Calculations on MoH₃F₃ in R3m with HSE06+D3 yield a V/N of 8.3 Å³/atom.
With PET-OMAD-S (machine-learned potential), we obtain for Sc₃BiS₂ in Immm an enthalpy of formation of -1.50 eV atom⁻¹.
Calculations on MnRhCoSi in F4̄3m with HSE06 yield a magnetic moment per atom of 1.27 μ_B/atom.
Measurements on S (Fddd) at ambient pressure find a volume of 25.76 Å³/atom (298 K, diffraction). Calculations on sulfur in Pm3̄m (at 1.5 GPa) with HSE06 yield a V/N of 16.0 Å³/atom.
With r2SCAN, we obtain for TaRh3B in Pm-3m (on the lattice of HfRh3B) a calculated band gap Eg of 0.00 eV.
With r2SCAN, we obtain for Zr₂WTi₂C₅ in R3m (+1% uniaxial deformation along [0001]) an average DOS within approximately ±0.2 eV of the Fermi level of 0.211 states/eV per atom, an energy difference ΔE with respect to the unstrained lattice of 1.534 meV per atom and a longitudinal stress in uniaxial tension (+) or compression (−) of 4.407 GPa.
With r2SCAN, we obtain for Ca₂OsBiO₆ in R3̄ (-1% (0001) biaxial strain) a V/N of 13.7 Å³/atom.
Calculations on cadmium hafnate in R32 (R3 atomic arrangement with 12% mixed pairs) with MACE-MPA-0 (machine-learned potential) yield an enthalpy of formation of -2.55 eV atom⁻¹.
Calculations on LaHg2Tl in Fm-3m with PET-MAD-S 1.6 (machine-learned potential) yield a V/N of 26.1 Å³/atom.
Calculations on NaAlSSe in R3m with SevenNet-0 (machine-learned potential) yield a min. optical phonon freq. at Γ (imag. as negative) of 117.5 cm^-1.
With PBEsol, we obtain for Sr2PbH8 in C2/m an enthalpy of formation of 0.00 eV atom⁻¹.
With rev-vdW-DF2, we obtain for HfZr2PtSe8 in C2/m a total-energy difference E − E(ordered P2/m) of 35.53 meV per atom.
Experimentally, unstrained Rb2PtCl6 (Fm-3m) has a refractive index of 1.817 (powder, at 589 nm, grain immersion in white light). With r2SCAN, we obtain for vacancy-ordered double perovskite rubidium hexachloroplatinate (-0.5% (001) biaxial strain) a min. optical phonon freq. at Γ (imag. as negative) of 49.03 cm^-1, a ⟨ε∞⟩ of 3.123, a direction-averaged n(0) of 1.767 and an optical birefringence (extraordinary minus ordinary) of 0.000.
Calculations on La2Al2Pb3Ge in P3m1 (+1.6% uniaxial strain along [11-20], other dimensions held) with PBEsol yield an average DOS within approximately ±0.2 eV of the Fermi level of 0.555 states/eV per atom, an energy difference ΔE with respect to the unstrained lattice of 1.672 meV per atom and a longitudinal stress in uniaxial tension (+) or compression (−) of 1.239 GPa.
With PET-OMat-S (machine-learned potential), we obtain for Cu₄Si in I4/m (-0.5% uniaxial deformation along [110]) a V/N of 11.9 Å³/atom.
Calculations on F in I4/m (at 2 GPa) with HSE06+D3(BJ) yield a calculated minimum direct band gap of 6.103 eV.
Calculations on ordered Cd₀.₂₅Hg₀.₂₅Zn₀.₅Te in Pm (Pm atomic arrangement with 46% mixed pairs) with PBEsol yield a V/N of 31.0 Å³/atom.
With HSE06, we obtain for Ni₄In₂SnSb in Pm a V/N of 16.0 Å³/atom.
Calculations on NiTaF6 in P4/mmm (P4/mmm order with 67% unlike pairs) with PBEsol+U yield an average DOS within approximately ±0.4 eV of the Fermi level of 0.350 states/eV per atom, a spin polarization around the Fermi energy of 20.12 % and a largest atomic spin magnetic moment of 1.808 Bohr magnetons.
With PBEsol, we obtain for yttrium disilicide in P6/mmm an average DOS within approximately ±0.2 eV of the Fermi level of 0.579 states/eV per atom and an average electron speed at the Fermi level of 6.967 10⁵ m/s.
Calculations on NbSSe in R3m with optB86b-vdW yield an average DOS within approximately ±0.2 eV of the Fermi level of 1.001 states/eV per atom.
With MACE-MPA-0 (machine-learned potential), we obtain for Nb₂Mo₂Cr₆CoNi in P2/m a V/N of 13.3 Å³/atom.
With HSE06, we obtain for TaNb₂Ni₂Al₇ in Cm (at 4 GPa) a calculated band gap Eg of 0.00 eV.
Calculations on Ga4TeSe3 in P63mc (+1.5% uniaxial strain along [1-100]) with HSE06@PBE yield a calculated minimum direct band gap of 0.930 eV.